Calculated properties

cubic Cs3CoH6 (space group Fm-3m, no. 225), (110)-oriented surface, d_slab = 6.2 Å
functional: GGA-PBEsol
specific surface energy: 0.25 J/m²

tetragonal La2AgCu4Ge3 (space group P-4m2, no. 115), neutral Ge_Cu center (site 2 of 3), 30-atom cell, chemical potentials of the pure elements
functional: r2SCAN+SOC
remark: doubtful: it includes the strain energy of another functional's geometry
formation energy E_f: 0.69 eV

In2GaP3 (space group Pmm2), neutral Ga vacancy, 24-atom cell, from the pure elements
functional: GGA-PBEsol
remark: doubtful
formation energy E_f: 4.18 eV

TiNbPdZn (space group P4mm), (110) surface, 5.9 Å film
functional: PET-OMAD-S (machine-learned potential)
specific surface energy: 1.84 J/m²

OII-hafnium dioxide, Ru_Hf center, substitution level 1/8
functional: HSE
remark: doubtful
ΔE_sub: 9.03 eV

tetragonal LaRuIrB2 (space group I-4m2, no. 119), Mn_Ru center, x_Mn = 20%
functional: MN15-L
electronic density of states near the Fermi level (within about 0.4 eV): 0.430 states/eV per atom

rhombohedral sodium azide (NaN3) (space group R-3m, no. 166), (10-10)-oriented surface, d_slab = 8.4 Å
functional: LAK
EA: 1.92 eV

Sn3ZnO4 (space group Amm2), sheet, 3 layers
functional: rVV10
remark: doubtful
ionization potential: 4.29 eV

monoclinic Nb10Mo (space group C2/m, no. 12)
functional: MACE-MPA-0 (machine-learned potential)
remark: without LO-TO splitting
maximum zone-center phonon frequency (no LO-TO splitting): 220 cm-1

cubic Pd5O8 (space group F-43m, no. 216)
functional: DFT-LDA
remark: doubtful: it includes the strain energy of another functional's geometry
E_form: -0.63 eV per atom

cubic caesium hexachlororuthenate(IV) (Cs2RuCl6) (space group Fm-3m, no. 225), (110)-oriented surface, d_slab = 14.3 Å
functional: GGA-PBEsol
specific surface energy: 0.11 J/m²

Sc3Co2Si4 (space group C2/m), (010) surface, 5.8 Å film
functional: GGA-PBEsol
vacuum work function: 4.24 eV

tetragonal Y3Zn2Ga (space group P4/mmm, no. 123)
functional: PET-OMAD-S (machine-learned potential)
bulk elastic modulus: 62 GPa

hexagonal HfAuIn (space group P-6m2, no. 187)
functional: GGA-PBEsol
elastic stiffness c13: 76.56 GPa
elastic stiffness c33: 197.2 GPa
elastic stiffness c44: 51.38 GPa
Hill-averaged Poisson ratio: 0.315
longitudinal wave velocity of the polycrystalline aggregate: 3.856 km/s
transverse acoustic velocity v_T in polycrystalline form: 2.003 km/s

tetragonal Pd5HgSe (space group P4/mmm, no. 123), I_Se center, substitution level 1/4
functional: r²SCAN
ΔE_sub: 1.33 eV

orthorhombic barium metaniobate (BaNb2O6) (space group Pbam, no. 55)
functional: TPSSh
calculated maximum gap around the Fermi energy: 3.618 eV
calculated energy gap between occupied and unoccupied states: 3.618 eV
lab value: BaNb2O6 (C2221): band gap 3.84 eV (powder, diffuse reflectance)